DFT results

Ga2InRbCs [I4/mmm, No. 139] by r²SCAN -> bulk modulus 18 GPa
InZnSr [P6_3/mmc, No. 194] by r²SCAN -> bulk modulus 37 GPa
Ni2TiMg [Fm-3m, No. 225] by r²SCAN -> bulk modulus 140 GPa
Li2SiF6 (lithium hexafluorosilicate) [P-31m, No. 162] by r²SCAN -> bulk modulus 72 GPa
OsBeSi [I4mm] by r²SCAN -> bulk modulus 256 GPa
BiSn7Pd4 [R3m, No. 160] by r²SCAN -> bulk modulus 87 GPa
Ta3AlO8 [Cmmm, No. 65] by r²SCAN -> bulk modulus 266 GPa
Ba(OH)Br (barium hydroxybromide) [Pnma, No. 62] by r²SCAN -> bulk modulus 25 GPa
Ta4HoC5 [C2/m, No. 12] by GGA-PBE -> bulk modulus 274 GPa
WSr2BaO6 [R3, No. 146] by r²SCAN -> bulk modulus 108 GPa
Sc2AlSi2 [Immm] by r²SCAN -> bulk modulus 106 GPa
HfZrO2 [P-6] by r²SCAN -> bulk modulus 220 GPa
BeCo2Fe [P4/mmm, No. 123] by r²SCAN -> bulk modulus 203 GPa
Fe2As (diiron arsenide) [P4/nmm, No. 129] by r²SCAN -> bulk modulus 106 GPa [lab value: bulk modulus = 168.6 GPa (high-pressure synchrotron X-ray diffraction)]
ZrNiSi [P-62m] by r²SCAN -> bulk modulus 170 GPa
CdAs2O6 (cadmium metaarsenate) [P-31m, No. 162] by r²SCAN+rVV10 -> bulk modulus 158 GPa
MoSi2N4 [P63/mmc] by r²SCAN+rVV10 -> bulk modulus 138 GPa
SnTiAl2O6 [P-3, No. 147] by r²SCAN+rVV10 -> bulk modulus 70 GPa
CaSmAlO4 [I4mm] by r²SCAN+rVV10 -> bulk modulus 183 GPa
ZnCo2Zr [Fm-3m, No. 225] by r²SCAN -> bulk modulus 131 GPa
LiI (lithium iodide) [Pnma, No. 62] by GGA-PBE -> bulk modulus 7 GPa [lab value: LiI (Fm-3m): bulk modulus = 16.8 GPa (isothermal, static compression)]
AcLa2S4 [I-42d, No. 122] by r²SCAN -> bulk modulus 71 GPa
Rh2NaAs2 [I4/mmm, No. 139] by r²SCAN+rVV10 -> bulk modulus 59 GPa
cubic strontium chloride by r²SCAN+rVV10 -> bulk modulus 40 GPa [lab value: bulk modulus = 36.81 GPa (fluorite, 298 K, adiabatic, from single-crystal constants, Brillouin scattering elastic constants)]